DFT results

Calculations on MnO3Ti-II (start: HSE06) with spin-polarised G0W0 from HSE06 yield an energy of the lowest unoccupied d state relative to the CBM (G0W0 on HSE06) of 0.00 eV.
With GW (G0W0 from r²SCAN), we obtain for BH4NaS4 (space group Pc) (start: r²SCAN) a calculated bandgap energy of 6.30 eV.
With HSE, we obtain for K2MgCoF6 (space group Fm-3m) a calculated bandgap energy of 5.13 eV.
Calculations on Ba4Mn3NbO12 (space group R-3m) with r²SCAN yield a mean atomic volume of 13.3 Å^3/atom.
Calculations on MgO3Se (space group P2_13) with GGA-PBE yield a mean atomic volume of 12.5 Å^3/atom.
With GGA-PBE, we obtain for double perovskite CoLa2O6Ti a mass per unit volume of 6.39 g cm⁻³, a decomposition energy (negative if stable) of 74 meV per atom and a cohesive energy of 6.58 eV atom⁻¹.
With HSE, we obtain for GaInTe4Zn (space group I-4) a calculated bandgap energy of 1.79 eV.
Calculations on Ba5F4Te3 (space group P4/mmm) with r²SCAN+rVV10 yield a calculated bandgap energy of 1.83 eV.
With GGA-PBE, we obtain for a (0 1 0)-oriented surface of BaSn (space group Cmcm) a specific surface energy of 0.25 J/m².
Calculations on Mo4NiH5 (space group I4/m) with r²SCAN yield an elastic shear modulus of 96 GPa and a Young's modulus E of 256 GPa.
Calculations on InNaTe2 (space group I4/mcm) with GGA-PBE yield a mass per unit volume of 5.06 g cm⁻³ and a cohesive energy of 2.64 eV atom⁻¹.
Calculations on monoclinic Gd2O3 with r²SCAN yield an enthalpy of formation of -3.70 eV atom⁻¹. Experimentally, it has a formation enthalpy of -1820 kJ/mol (powder, 298.15 K, assessed combustion calorimetry).
Calculations on Ti3SnV2S4 (space group P-6m2) with GGA-PBE yield a compression modulus of 130 GPa.
With a test of r²SCAN+U's magnetic order (no splitting calculated), we obtain for FFe4O9PSi (space group Cc) a mean AM spin splitting at the HSE06 level of 0.000 eV.
With r²SCAN+rVV10, we obtain for MnN3PZn (space group Cc) a mass per unit volume of 5.00 g cm⁻³ and a cohesive energy of 4.49 eV atom⁻¹.
Calculations on S4TaTl3 (space group I-43m) with DD-r²SCANH with spin-orbit coupling yield a smallest vertical gap relative to the band gap E_g, both from DD-r2SCANH of 0.25 eV.
With r²SCAN, we obtain for F4MnV (space group Cmmm) an enthalpy of formation of -2.96 eV atom⁻¹.
Calculations on LiPbOCl (space group C2/m) with HSE yield a calculated bandgap energy of 3.50 eV.
Calculations on GdPtSn (space group F-43m) with r²SCAN yield a mass per unit volume of 10.58 g cm⁻³, a decomposition energy (negative if stable) of 72 meV per atom, a cohesive energy of 5.38 eV atom⁻¹ and a DOS(E_F) of 1.02 per eV per atom.
Calculations on cubic Cl3CsGe (space group Pm-3m) (start: HSE06) with GW (G0W0 from HSE06) yield a calculated bandgap energy of 1.90 eV.
Calculations on beta-cristobalite AlO4P (space group F-43m) with DD-r²SCANH yield a smallest vertical gap relative to the band gap E_g, both from DD-r2SCANH of 0.00 eV.
Calculations on Nb3Ti (space group Fm-3m) with GGA-PBE yield a compression modulus of 153 GPa.
Calculations on Gd3IrRh2Sn3 (space group P-62m) with r²SCAN yield a mean atomic volume of 21.4 Å^3/atom.
Calculations on ν-BDyO3 with GGA-PBE (remark: 4f levels left out) yield a calculated bandgap energy of 5.36 eV.
Calculations on ordered Hf0.5Zr0.5Cl4 (space group P2) with GGA-PBE yield a mean atomic volume of 35.7 Å^3/atom.
Calculations on cubic Ag2MoO4 (gap: HSE06, wavelength: 589, thickness: 500) with r²SCAN+rVV10 with independent particles and HSE06's gap, where absorption reaches 1 per μm yield a photon energy at which the absorption coefficient reaches 1 μm⁻¹ of 4.06 eV.
Calculations on CoGd6Te2 (space group P-62m) with r²SCAN yield a largest atomic magnetic moment of 7.45 μB, a saturation magnetization of 2.20 T and an absolute spin polarisation at the Fermi level of 5 %.
Calculations on perovskite GaLuO3 with LDA, of the electrons alone, at long wavelengths yield a refractive index of 2.137 and a linear birefringence of 0.039.
Calculations on BaCdH4 (space group I4_1/a) with AFQMC on cohesion (against r²SCAN) yield a change in cohesive energy on going from DFT to auxiliary-field QMC of -0.04 eV atom⁻¹.
With r²SCAN+rVV10, we obtain for CoFePt2 (space group I4/mmm) an enthalpy of formation of -0.29 eV atom⁻¹.
Calculations on F3HgPb (space group Cmce) with HSE yield a calculated bandgap energy of 3.11 eV.
With r²SCAN, we obtain for La3Sb2Te4 (space group Pmmn) a magnetic moment per atom of 0.00 μB per atom.